Calculated properties

| compound | symmetry | case | theory | atomic volume [A^3/atom] | expt. |
|---|---|---|---|---|---|
| Ga3AlP3Sb | Pmm2 | - | PBEsol | 22.1 | - |
| NbWSe$_5$ | Pmn2$_1$ | at 2.5 GPa | PBE | 29.5 | - |
| ordered Hf$_{0.25}$Ti$_{0.75}$N | Pm$\bar{3}$m | - | PBEsol | 9.9 | - |
| TaSnSe$_4$ | P$\bar{3}$m1 | -3% equibiaxial strain in (0001) | optB88-vdW | 24.1 | - |
| Ag$_2$H$_2$PCl | Pm | +0.5% equibiaxial strain in (100) | PBE+D3(BJ) | 17.5 | - |
| BaHfN2 | R3m | -2.4% biaxial strain in the (0001) plane | LDA | 18.1 | - |
| Ta$_2$W$_3$CN$_4$ | I4/mmm | - | PBEsol | 10.5 | - |
| MgNb3 | Pm-3n | -1% biaxial strain in the (001) plane | PET-OMat-S (machine-learned potential) | 18.6 | - |
| monoclinic BaBiO$_3$ | C2/m | +2% equibiaxial strain in (100) | PET-OMAD-S (machine-learned potential) | 16.9 | unstrained BaBiO3 (C2/m): volume = 16.35 Å³/atom (diffraction) |
| Ca$_2$LaCP | P4mm | - | PBEsol | 24.6 | - |
| ordered Sn$_{0.125}$Si$_{0.875}$C | P3m1 | - | PET-OMAD-S (machine-learned potential) | 11.0 | - |
| MgTe$_3$ | P$\bar{4}$2$_1$m | - | PET-OMat-S (machine-learned potential) | 35.5 | - |
| AgHF$_2$ | R$\bar{3}$m | - | RPBE | 16.2 | - |
| KScN$_2$I$_2$ | P4/mbm | - | PET-OMat-S (machine-learned potential) | 31.5 | - |
| KBe$_2$BO$_3$F$_2$ | R32 | at 5 GPa | PBEsol | 9.9 | KBe2BO3F2 (R-3c) at ambient pressure: volume = 11.75 Å³/atom (291 K, diffraction) |
| C40 TaSi$_2$ | - | - | r2SCAN | 14.4 | volume = 14.47 Å³/atom (diffraction) |
| D022 VNi$_3$ | - | - | r2SCAN | 10.9 | volume = 11.31 Å³/atom (diffraction) |
| Cd2ZnSeTe2 | P3m1 | +1.6% biaxial strain in the (10-10) plane | PET-OMAD-S (machine-learned potential) | 30.6 | - |
| NiMo | P2/m | - | PBE | 13.3 | - |
| TiO$_2$ | R$\bar{3}$m | - | CHGNet 0.3.0+D3(BJ) (machine-learned potential) | 24.6 | TiO2 (P42/mnm): volume = 10.41 Å³/atom (diffraction) |
| Ta$_4$VN$_5$ | I4/m | - | PBEsol | 10.2 | - |
| ordered W$_{0.5}$Mo$_{0.5}$Al$_5$ | P312 | -2% equibiaxial strain in (0001) | EAM (force field) | 16.6 | - |
| BaSrTi2O6 | P4/mmm | +1.5% uniaxial strain along [001] | rigid-ion Morse (force field) | 12.5 | - |
| hexagonal GaTe | - | - | PBEsol+D3(BJ) | 28.1 | GaTe (C2/m): volume = 29.94 Å³/atom (diffraction) |